Calculated properties

compound  space group  system  method  result  measured
CdMnTe2  Cm  +1.5% biaxial strain in the (001) plane, other dimensions held  PBEsol  largest spin moment on one atom 4.156 μB; mean in-plane stress, positive in tension 1.336 GPa  -
Li2MnO8V3  R3m  pressure: 2 GPa, input structure: R3m  PBE  largest spin moment on one atom 3.620 μB  -
BaMnSb2  I4/mmm  at 2 GPa  r2SCAN  largest spin moment on one atom 4.109 μB  BaMnSb2 (I4/mmm): ordered moment = 3.95 μB (for Mn, at 4 K, by neutron diffraction, on a single crystal)
vanadium diselenide  -  two-dimensional structure  PBEsol  largest spin moment on one atom 0.909 μB  -